First-principles data

When ScAlCO (space group R$\bar{3}$m, no. 166) is calculated with r2SCAN (remark: without LO-TO splitting), the highest phonon wavenumber at q = 0 (without LO–TO splitting) is 759 cm⁻¹.
We ran PBEsol on In$_{3}$Al$_{2}$P$_{3}$Sb$_{2}$ (space group R3m, no. 160) (+2.25% shear strain between [11-20] and [0001]) (remark: without LO-TO splitting) and found that its highest phonon wavenumber at q = 0 (without LO–TO splitting) is 421 cm⁻¹.
When GaB$_{2}$P$_{2}$Sb (space group P3m1, no. 156) is calculated with PET-OMat-S (machine-learned potential) (remark: without LO-TO splitting), the highest phonon wavenumber at q = 0 (without LO–TO splitting) is 710 cm⁻¹.
We ran MACE-MPA-0 (machine-learned potential) on YNi$_{3}$Cu$_{2}$ (space group P6/mmm, no. 191) (+1.5% biaxial strain in the (0001) plane, other dimensions held) (remark: without LO-TO splitting) and found that its highest phonon wavenumber at q = 0 (without LO–TO splitting) is 269 cm⁻¹.
When HfWSi$_{2}$C$_{4}$ (space group P3m1, no. 156) is calculated with PET-OMAD-S (machine-learned potential) (remark: without LO-TO splitting), the highest phonon wavenumber at q = 0 (without LO–TO splitting) is 766 cm⁻¹.
When PdCuAsSe (space group P4/nmm, no. 129) is calculated with HSE06 (remark: without LO-TO splitting), the highest phonon wavenumber at q = 0 (without LO–TO splitting) is 220 cm⁻¹.
We ran optB88-vdW on sphalerite-type CdTe (+1.5% shear strain between [001] and [110]) (remark: doubtful: the differences between the cells may be largely numerical noise or rounding; without LO-TO splitting) and found that its highest phonon wavenumber at q = 0 (without LO–TO splitting) is 134 cm⁻¹. In the lab, unstrained CdTe (F-43m) shows a highest zone-centre phonon of 141 cm⁻¹ (Raman scattering).
When Sc$_{2}$InAl$_{2}$N$_{5}$ (space group I4mm, no. 107) is calculated with PET-OMAD-S (machine-learned potential) (remark: without LO-TO splitting), the highest phonon wavenumber at q = 0 (without LO–TO splitting) is 776 cm⁻¹.